Calculated properties

We ran r2SCAN on CsHIF7 (P-1) and found that its volume per atom is 16.6 Å3/atom. When it is measured, the volume is 16.32 Å³/atom (120 K, diffraction). We ran r2SCAN on orthorhombic HfZrZn intermetallic (Fmmm) and found that its volume per atom is 19.6 Å3/atom.